compound  space group  system  experiment  method  remark  result
VAu2 intermetallic  #63  under biaxial strain of +3.6% in the (010) plane, other dimensions fixed  -  HSE06  -  N(E) within ~0.4 eV of E_F 0.358 states/eV per atom
NbCoGe  Pnma  +2.25% uniaxial strain along [001]  -  PBEsol  -  average volume per atom 13.8 A^3/atom
α-CV2  -  +2% [100] uniaxial strain  unstrained CV2 (Pbcn): volume = 10.99 Å³/atom (diffraction)  r2SCAN  -  average volume per atom 10.9 A^3/atom
Cu5Zn2Al  I4/mmm  -  -  PBEsol  -  lowest optical phonon frequency at Γ (imaginary shown as negative) 130.7 cm⁻¹
VCo2Pb intermetallic  #139  fixed VCo2Ge cell  -  r2SCAN  -  N(E) within ~0.2 eV of E_F 0.710 states/eV per atom; average Fermi velocity 1.825 10⁵ m/s; spin polarization near the Fermi level 99.84 %; largest local spin magnetic moment μ_spin 1.064 μB
NbIrCoCu intermetallic  #216  -  -  HSE06  -  theoretical band gap 0.00 eV
AsCa2I  #156  shear strain of +2.25% between the [0001] and [1-100] directions  -  PBEsol+D3(BJ)+SOC  doubtful  hole eff. mass (directional harmonic avg.) 0.963 m_0
MgAl2SnO6 (magnesium aluminum tin oxide)  #164  -  -  vdW-DF-C09  doubtful: the gap is so narrow that the bands may be crossed or inverted  theoretical band gap 0.04 eV
As3BiGa4  #215  -  -  SCAN0  -  theoretical band gap 1.00 eV
CGeLaMn2Si  #99  -  -  PBEsol  without LO-TO splitting  highest Γ-point phonon frequency 489 cm⁻¹
MgZnC (magnesium zinc carbide)  #131  -  -  vdW-DF3-opt1  -  energy relative to the F-43m ordering 86.66 meV per atom
ClGeH3  #36  -  -  r2SCAN+D3(BJ)-ATM  doubtful  hole eff. mass (directional harmonic avg.) 1.448 m_0
ZnGa2S4 (zinc gallium sulfide)  #164  under 2 GPa pressure  -  HSE06+D3  -  average volume per atom 19.5 A^3/atom
Zr2PtNiSi4 (zirconium platinum nickel silicide)  #36  -  -  r2SCAN  -  largest Si–ligand distance in the first coordination shell 3.026 Å
W2RuCu intermetallic  #123  -  -  PET-OMat-S (machine-learned potential)  -  formation enthalpy 0.20 eV per atom
As4BeGeSiZn  #1  -  -  SevenNet-0+D3(BJ) (machine-learned potential)  -  bulk modulus 65 GPa
NaCaIrH6  P4/nmm  +1.6% biaxial strain in the (001) plane, other dimensions held  -  HSE06  doubtful  hole eff. mass (directional harmonic avg.) 3.853 m_0
Hf2S5TaTe  #8  -  -  RPA@r2SCAN  -  formation enthalpy -1.44 eV per atom
CsK3S2 (cesium potassium sulfide)  #72  -  -  PBE0  doubtful: it includes the strain energy of another functional's geometry  energy relative to the P-4m2 ordering -10.01 meV per atom
Pb5SSe3Te  R3m  -  -  PET-OMat-S (machine-learned potential)  without LO-TO splitting  highest Γ-point phonon frequency 193 cm⁻¹
C6H17SbN2O5  #2  -  -  HSE06+D3  -  average volume per atom 8.6 A^3/atom
WAu5 intermetallic  #65  -  -  PET-OMat-S (machine-learned potential)  without LO-TO splitting  highest Γ-point phonon frequency 140 cm⁻¹
TaWMo2C4 (tantalum tungsten molybdenum carbide)  #156  under biaxial strain of +2% in the (0001) plane, other dimensions fixed  -  PBEsol  -  N(E) within ~0.2 eV of E_F 0.349 states/eV per atom; strain energy 21.16 meV per atom; mean in-plane stress σ_∥ (positive = tensile) 15.60 GPa
TaNbInSi (tantalum niobium indium silicide)  #164  -  -  r2SCAN  -  N(E) within ~0.2 eV of E_F 0.576 states/eV per atom; polycrystalline shear modulus in the Voigt-Reuss-Hill approximation 60.32 GPa; VRH Young's modulus 156.4 GPa; C11 178.9 GPa; C12 82.95 GPa; C13 115.1 GPa